MACE-MPA-0 (machine-learned potential) gives neutral Pt_Ni (next to 2 Co, 2 Mn, 2 Ni and 6 Pt) in tetragonal MnCoPt3Ni3 in P-4m2 (32-atom supercell, elemental reference states) a defect formation enthalpy ΔHf of 0.00 eV.

DFT-PBE predicts that orthorhombic NiSi in Pnma has a density of states N(E) averaged over approximately EF ± 0.2 eV of 0.263 states/eV per atom.

DFT (LDA) gives the (0 1 0) face of monoclinic Ge2BiSbTe5 in Cm (slab thickness = 6.1 Å) an E_vac − E_CBM of 3.96 eV.

DFT-PBE predicts that the (10-10) surface of delta-AuSn in P63/mmc (7.5 Å film) (remark: doubtful: it includes the strain energy of another functional's geometry) has a surface energy of 0.57 J/m2.

DFT (LDA) predicts that a 2D sheet of trigonal SnSSe in P3m1 (number of layers: 1) (remark: doubtful) has an E_vac − E_CBM of 5.58 eV.

DFT-PBE gives the (1 1 0) face of c-BAs (slab thickness = 11.9 Å) a surface energy of 1.47 J/m2.

DFT-PBE predicts that neutral V_N (next to 6 Mo) in hexagonal TiMo3N4 in P-6m2 (in-plane strain: +1.5% biaxial, plane: (0001), cell size: 32 atoms, μi = μi(pure element)) has a defect formation enthalpy ΔHf of 1.57 eV.

DFT-r2SCAN gives A-type Y2O3 in P-3m1 a static dielectric constant ε0 of 18.8. When Y2O3 (Ia-3) is measured, the static permittivity is 15 (approximate value).

DFT-r2SCAN predicts that cubic CdSe in F-43m has a CBM effective mass of 0.09 mₑ. In the lab, CdSe (F-43m) shows an electron mass of 0.119 m_e (film, doped, 10.5 nm, 4.2 K, cyclotron resonance).

DFT-PBEsol predicts that Ti2CN in R-3m has a lattice parameter a of 3.001 Å and a c-axis lattice parameter of 14.75 Å.

DFT-r2SCAN predicts that neutral Al_In in trigonal InScAlN3 in P3m1 (24-atom supercell, elemental reference states) has a defect formation enthalpy ΔHf of -2.47 eV.

DFT-PBE predicts that trigonal In2NP in P3m1 has a mean atomic volume of 21.0 Å³ per atom.

DFT-PBE gives SrCuO2 in Cmcm a lattice parameter a of 3.658 Å, a b-axis lattice constant of 16.24 Å, a c-axis lattice parameter of 3.988 Å, a ρ_calc of 5.135 g/cm^3, an average nearest-neighbor distance ⟨dNN⟩ of 2.055 Å and a smallest interatomic separation of 1.908 Å. Experiment gives SrCuO2 (Cmcm) a = 3.577, b = 16.342, c = 3.918 Å (orthorhombic zigzag-chain, single crystal, Cmcm setting, on the paper's own axes) and a density of 5.32 g/cm³ (single crystal, X-ray density).

DFT-PBEsol gives neutral V_Rh in cubic MnRh2O4 in Fd-3m (28-atom supercell, elemental reference states) (remark: doubtful) a defect formation enthalpy ΔHf of 0.23 eV.

DFT-PBEsol gives a (11-20)-oriented slab of Bi (thickness of about 12 Å, with substitution of the outermost Bi by In) a WF of 3.82 eV.

DFT-PBE predicts that the (1 0 0) face of orthorhombic Ca3GaAl2Sb in Imm2 (slab thickness = 4.3 Å) has an average nearest-neighbor distance ⟨dNN⟩ of 2.845 Å, a distance between the top and bottom atomic planes of the slab of 3.587 Å and a smallest interatomic separation of 2.454 Å.

DFT-PBE predicts that rock-salt ZrN has a mean atomic volume of 12.1 Å³ per atom. When it is measured, the volume is 11.99 Å³/atom (diffraction).

DFT-PBEsol predicts that the (11-20) surface of CoNiSi4 in R-3m (7.5 Å film) has a WF of 5.03 eV.

DFT-HSE06 gives Cu_Mg in trigonal MgCdZnO3 in P3m1 ((0001)-oriented, in-plane biaxial strain of -1%, 1 of 4 sites doped) a M_tot per cell of 1.007 Bohr magnetons and a largest local spin magnetic moment μ_spin of 0.593 Bohr magnetons.

DFT-PBEsol gives trigonal Pt4Al2P3I3 in P3m1 a formation enthalpy of -0.37 eV/atom.

DFT-r2SCAN predicts that Sn3PbSi4C5Ge3 in Pm has a density of states N(E) averaged over approximately EF ± 0.4 eV of 0.166 states/eV per atom and an enthalpy of mixing ΔH_mix from the Pm end members Sn4Si4C5Ge3 and Pb4Si4C5Ge3 of -22.36 meV/atom.

DFT-PBE predicts that B_Si in rhombohedral Mg2SnSiO6 in R3 (sublattice concentration 1/4) has a M_tot per cell of 1 Bohr magnetons and a largest local spin magnetic moment μ_spin of 0.206 Bohr magnetons.

DFT-r2SCAN gives the (0 1 0) face of orthorhombic IrMoO5 in Amm2 (slab thickness = 5.9 Å) a WF of 5.63 eV.

DFT-PBE predicts that neutral Sb_Al (site 2 of 3) in monoclinic In2Al3AsSb4 in Cm (simulation box of 30 atoms) has an average outward movement of the atoms coordinating the defect site of 0.258 Å and a largest displacement of a host atom of 0.275 Å.